First-principles data

Compound	Space group	System	Functional	Remark	Result	measured
Na2BaP2	I4/mmm	-	PET-MAD-S 1.6 (machine-learned potential)	-	bulk elastic modulus 38 GPa	-
V2Se	P4/nmm	fixed Ta2Se cell	PBEsol+DMFT	-	largest screened d-shell local moment in the paramagnetic phase 0.561 μ_B; max. instantaneous d moment 2.072 μ_B; mass enhancement factor 1.493	-
Mg2Cd3SSe4	R3m	-	PBEsol	-	reciprocal of the direction-averaged inverse hole effective mass 0.320 m0; shear modulus (VRH average) 15.59 GPa; Hill Young's modulus EH 42.47 GPa; elastic stiffness coefficient c11 77.67 GPa; elastic stiffness coefficient c12 41.13 GPa	-
TiAuSi2	P4/mmm	-	HSE06	-	lowest ω_opt(Γ) (< 0 if imaginary) 68.13 cm^-1	-
IrRhIn2	Pmmm	-	PBEsol	-	lowest ω_opt(Γ) (< 0 if imaginary) 98.30 cm^-1; λ 0.199; electron mean free path at 300 K 28.32 nm	-
Ba2CuS3	Immm	-	HSE06	without LO-TO splitting	ω_max(Γ) 294 cm^-1	-
HfWGeSi3	P4mm	-	r2SCAN	-	DOS within ~0.2 eV of EF 0.247 states/eV per atom; free-carrier plasma energy averaged over all directions 4.921 eV; ωp (basal plane) 5.514 eV; ħω_p,c 3.441 eV; ρ0λ averaged over transport directions 16.15 10⁻¹⁶ Ω m²; product of resistivity and electron mean free path in the ab plane 12.96 10⁻¹⁶ Ω m²	-
BaCu2S2	P-3m1	-	HSE06	-	calculated density 5.323 g/cm³; mean nearest-neighbour (NN) spacing 2.531 Å; a-axis length 4.094 Å; lattice parameter c 7.061 Å; Ba-site bond length averaged over the 6 nearest neighbours 3.094 Å	-
BaSrCrTaO6	F-43m	at a pressure of 8 GPa	mTASK	not the ground state	maximum local spin moment 3.000 μ_B	-
SrPd	R-3m	-	r2SCAN	doubtful	mean magnitude of the group velocity on the Fermi surface 2.988 10⁵ m/s	-
InGaS2	I4/mcm	-	MS1	-	formation enthalpy -0.58 eV per atom	-
Pd3AuZn4	P4/mmm	-	r2SCAN	-	resistivity ρ at 300 K 8.3 μΩ-cm	-
Ca4ClF3At4	I-42m	-	r2SCAN+D3(BJ)	-	computed E_gap 3.76 eV	-
ZrNi6Al	P4/mmm	(110) in-plane biaxial strain of -3%	r2SCAN	-	relative change in the (110) interplanar spacing 2.969 %	-
Mg4ZnAl	I422	-	r2SCAN	-	resistivity ρ at 300 K 8.2 μΩ-cm	-
Cu2ZnSnSe4	I-42m	+2% biaxial strain in the (110) plane	LDA	without LO-TO splitting	ω_max(Γ) 223 cm^-1	unstrained Cu2ZnSnSe4 (I-4): highest zone-centre phonon 236 cm⁻¹ (powder, Raman)